Within PBEsol+SOC, MgZrZn₆ intermetallic (space group P4/mmm) is found to have a N(E) within ~0.2 eV of EF of 0.541 states/eV per atom. Within GLLB-SC, NaTe (space group P-1) is found to have a calculated bandgap of 1.5 eV. Within PBEsol, TaCu₂ intermetallic (space group I4/mmm) is found to have a directionally averaged resistivity–mean free path product of 5.664 10⁻¹⁶ Ω m², a ρλ figure of merit for basal-plane transport of 4.937 10⁻¹⁶ Ω m², a product of resistivity and electron mean free path along the c direction of 8.026 10⁻¹⁶ Ω m², a Poisson's ratio from the Hill-averaged bulk and shear moduli of 0.363, a polycrystalline longitudinal sound velocity of 4.515 km/s and a transverse wave speed cT in a polycrystalline solid of 2.092 km/s. SrTa₂S₅O (space group Cm) (+1% axial strain in the [001] direction) was studied in SevenNet-l3i5 (machine-learned potential), where its ΔE vs. the undeformed cell equals 0.230 meV atom⁻¹ and its σ (uniaxial, tension positive) equals 0.324 GPa. MgHgS2 (space group I-42d) was studied in r2SCAN-L, where its hole effective mass mh* harmonically averaged over directions equals 0.586 mₑ. Within HSE06, YSi₂NbO₈ (space group I4̄) is found to have a calculated minimum vertical band gap of 4.268 eV. GaP (space group P42/mnm) was studied in PBEsol, where its polycrystalline longitudinal sound velocity equals 5.601 km/s, its transverse wave speed cT in a polycrystalline solid equals 2.956 km/s and its Debye temperature from elastic constants equals 355.4 K. Experiment gives GaP (F-43m) a longitudinal speed of sound of 6.32 km/s (298 K) and a transverse speed of sound of 3.75 km/s. Experiment gives GaP (zincblende, F-43m) a Debye temperature of 460 K (300 K). YAsO₃ (space group R3m) was studied in HSE06, where its formation energy from the elements equals -2.6 eV per atom. MgGeO₃ (space group C2/m) was studied in evGW@r2SCAN, where its calculated minimum vertical band gap equals 6.483 eV. As measured, MgGeO3 (Pbca) has an optical gap of 5.68 eV (polycrystal, 295 K, diffuse reflectance). MgZn₅Te₆ (magnesium zinc telluride) (space group P3m1) was studied in MACE-MPA-0+D3(BJ) (machine-learned potential), where its elastic stiffness constant C44 equals 14.53 GPa, its Poisson's ratio from the Hill-averaged bulk and shear moduli equals 0.339, its polycrystalline longitudinal sound velocity equals 3.748 km/s, its transverse wave speed cT in a polycrystalline solid equals 1.851 km/s and its Debye temperature from elastic constants equals 200.4 K. Within PBEsol, In₂Ga₂AlSb₅ (indium gallium aluminum antimonide) (space group I4̄m2) is found to have an elastic stiffness constant C44 of 32.37 GPa, a Poisson's ratio from the Hill-averaged bulk and shear moduli of 0.274, a Vickers hardness HV from an empirical formula of 3.830 GPa, a polycrystalline longitudinal sound velocity of 3.896 km/s, a transverse wave speed cT in a polycrystalline solid of 2.173 km/s and a Debye temperature from elastic constants of 229.1 K. Within HSE06, Sn₄Te₄SeS (space group P2/m) (remark: doubtful: it includes the strain energy of another functional's geometry) is found to have a formation energy from the elements of -0.2 eV per atom. Within PBEsol, K₂NbBiO₆ (potassium niobium bismuth oxide) (space group Fm3̄m) is found to have a softest optical mode frequency at q = 0 (negative if unstable) of 83.36 cm^-1, an orientation-averaged phonon thermal conductivity at room temperature of 7.480 W m⁻¹ K⁻¹ and an average κL at room temperature (isotopically pure) of 7.499 W m⁻¹ K⁻¹. Within HSE06, ZrHfGeS₆ (space group P3m1) is found to have a calculated bandgap of 1.2 eV. Within PET-OMat-S (machine-learned potential), Rb₂K₂BeAsP (space group R3m) (-3% axial strain in the [112̄0] direction) is found to have a V/N of 36 Å³/atom. Within optB88-vdW, GaTaO₄ (gallium tantalum oxide) (space group Cmmm) (uniaxial ε_[010] = +3%, ε⊥ = 0) is found to have a ΔE vs. the undeformed cell of 7.148 meV atom⁻¹ and a σ (uniaxial, tension positive) of 6.783 GPa.